Within HSE, Y2Ru3Ni (R-3m) (remark: doubtful: it includes the strain energy of another functional's geometry) is found to have a ΔHf of -0.37 eV atom⁻¹. Ba1 F1 Sc1 Si1 (No. 129) was studied in HSE, where its lattice parameter a equals 4.638 angstrom, its c equals 9.374 angstrom, its crystallographic density Dx equals 3.777 g/cm^3, its average distance from each atom to its closest neighbor equals 2.698 angstrom, its shortest Ba nearest-neighbour distance equals 2.691 angstrom and its d_max from Ba to its first coordination shell equals 2.691 angstrom. When unstrained Sr3PbO (Pm-3m) is measured, the volume is 27.32 Å³/atom (diffraction). antiperovskite Sr₃PbO ((110) plane strained biaxially by -1%) was studied in AM05, where its volume per atom equals 26.6 Å^3/atom. Within HSE, Ge4 Mo1 Zr1 (No. 65) (constrained to the WMoGe₄ lattice) is found to have a calculated energy gap of 0.00 eV.